Calculated properties

HSE gives CaWO4 (I41/a) a C33 of 123 GPa, a C44 of 30.6 GPa and a C66 of 38.6 GPa. In the lab, CaWO4 (I41/a) shows a C33 of 125 GPa (scheelite, single crystal, 298 K), a C44 of 33.61 GPa (300 K, ultrasound velocities) and a C66 of 44.9 GPa (single crystal, 293 K).

r²SCAN predicts that C14 LaOs₂ has a unit-cell edge length a of 5.344 angstrom and a unit-cell edge length c of 9.326 angstrom. Measurements on it find a = 5.419, c = 9.083 Å (MgZn2 type (C14)).

BEEF-vdW, under hydrostatic pressure predicts that scheelite-type barium molybdate has an incompressibility of 51 GPa. In experiments on it, the bulk modulus is 56 GPa (scheelite, high-pressure synchrotron powder X-ray diffraction).

revPBE+D3, Reuss's bound, as under hydrostatic pressure predicts that kieserite-type FeSO₄·H₂O (remark: D3 may have made this false) has an incompressibility of 46 GPa. Measurements on it find a bulk modulus of 45 GPa (high-pressure diffraction).

r2SCANh gives GdScO3 (Pnma) a spin magnetic moment of Gd of 6.87 μB.

PET-OMATPES (a learned potential that was trained on r2SCAN), at its own relaxed structure and not DFT's predicts that orthorhombic arsenic(V) oxide has a volume of 12 Å³ per atom. In experiments on it, the volume is 12.07 Å³/atom (diffraction).

HISS predicts that Cs₂HgSn₃S₈ (cesium mercury tin sulfide) (P2₁2₁2₁) (on the r2SCAN+rVV10 structure) has a calculated band-gap energy of 3.0 eV. As measured, it has a band gap of 2.72 eV (orthorhombic).

AM05 gives rutile (titania) a volume of 10 Å³ per atom. Experimentally, it has a volume of 10.40 Å³/atom (diffraction).

PET-OMat (a learned potential that was trained on PBE), at its own relaxed structure and not DFT's gives hydrophilite (calcium chloride) a volume of 29 Å³ per atom. When it is measured, the volume is 28.09 Å³/atom (diffraction).

LC-ωPBE gives SrBi₂O₆ (strontium bismuth oxide) (P3̄1m) (on the r2SCAN structure) a calculated band-gap energy of 7.9 eV. As measured, it has an optical gap of 2.0 eV (diffuse reflectance).

r2SCAN0 predicts that TaCl3 (C2/m) has a calculated smallest valence-to-conduction band separation at the same k-point of 2.37 eV.

PBE0 gives the V-Au compound VAu₂ (Cmcm) (remark: in its own antiferromagnetic order) a magnetization M of 0.0 Bohr magnetons per atom.

GGA-PBE gives CdI2-type germanium diiodide (P3̄m1) a unit-cell edge length a of 4.304 angstrom and a unit-cell edge length c of 7.771 angstrom. Experiment gives it a = 4.245 Å (CdI2 type).

GGA-PBEsol predicts that barium chromate(V) (R3̄m) has a ΔHf of -2.6 eV atom⁻¹.

vdW-DF-cx predicts that fluorite-type titanium dihydride has a unit-cell edge length a of 4.388 angstrom. In experiments on it, a = 4.454 Å (high-temperature form, above 37 C).

G₀W₀@r2SCAN, plus r2SCAN's shift by spin-orbit coupling gives wurtzite gallium(III) nitride (on the r2SCAN structure) a calculated band-gap energy of 3.5 eV. In the lab, GaN (P63mc) shows a band gap of 3.44 eV (direct).

revPBE+D3 gives rhombohedral Bi2Se3 (R-3m) an incompressibility of 44 GPa. In the lab, it shows a bulk modulus of 53 GPa (rhombohedral tetradymite, 300 K, high-pressure powder XRD).

BEEF-vdW gives alpha-Ce₃Al a unit-cell edge length a of 6.828 angstrom and a unit-cell edge length c of 5.398 angstrom. Experimentally, it has a = 7.05, c = 5.462 Å (α, A3).

rev-vdW-DF2 gives pyrochlore yttrium dititanate (Fd3̄m) a C33 of 344 GPa, a C44 of 99.8 GPa and a C66 of 99.8 GPa. As measured, it has a C44 of 97.18 GPa (single crystal, resonant ultrasound spectroscopy).

PBE+D3 gives Li₂WO₃(TeO₃) (P2₁/c) a volume of 12 Å³ per atom. When it is measured, the volume is 12.21 Å³/atom (293 K, diffraction).

GGA-PBEsol gives spinel CuRh₂S₄ a sound velocity, longitudinal of 5.50 km/s, a speed of sound (shear) of 2.47 km/s and a Debye characteristic temperature of 326 K.

HSE06+D3 predicts that gadolinium manganite (Pnma) has a calculated smallest valence-to-conduction band separation at the same k-point of 2.03 eV.

r2SCAN+rVV10 gives rock-salt thulium arsenide (Fm3̄m) a volume of 23 Å³ per atom. Measurements on TmAs (Fm-3m) find a volume of 23.28 Å³/atom (diffraction).

GGA-PBE predicts that platinum diarsenide (Pa3̄) has a sound velocity, longitudinal of 4.91 km/s, a speed of sound (shear) of 2.86 km/s and a Debye characteristic temperature of 354 K. When PtAs2 (Pa-3) is measured, the Debye temperature is 325 K (approximate).

r²SCAN gives Pb5Ge3O11 (P3) an incompressibility of 35 GPa. Experiment gives it a bulk modulus of 39.44 GPa (trigonal, single crystal, 298 K, Hill average of single-crystal constants, adiabatic, resonance).

vdW-DF2 gives russellite BWO a volume of 15 Å³ per atom. Experimentally, it has a volume of 13.55 Å³/atom (diffraction).

LDA gives LiYF4 (I41/a) a unit-cell edge length a of 5.063 angstrom and a unit-cell edge length c of 10.541 angstrom. Experiment gives it a = 5.155 Å (scheelite, single crystal).

BLYP gives orthorhombic yttrium orthoferrite a volume of 12 Å³ per atom. As measured, it has a volume of 11.19 Å³/atom (diffraction).

BEEF-vdW gives monoclinic tungsten dioxide (P2₁/c) a unit-cell edge length a of 5.623 angstrom, a b of 4.949 angstrom, a unit-cell edge length c of 5.721 angstrom and a β angle of 120.61 °. When WO2 (P21/c) is measured, a = 4.86, c = 2.77 Å (distorted rutile, rutile-type subcell of distorted structure, on the paper's own axes).

optB88-vdW predicts that Na (Im-3m) has a sound velocity, longitudinal of 3.31 km/s, a speed of sound (shear) of 1.61 km/s and a Debye characteristic temperature of 150 K. As measured, it has a longitudinal speed of sound of 3310 m/s (bcc), a transverse speed of sound of 1620 m/s and a Debye temperature of 158 K (low temperature limit).

revPBE gives Rh2Si (Pnma) a volume of 14 Å³ per atom.

GGA-PBEsol predicts that LiFePO4 (Pnma) has a static dielectric constant ε0 of 10.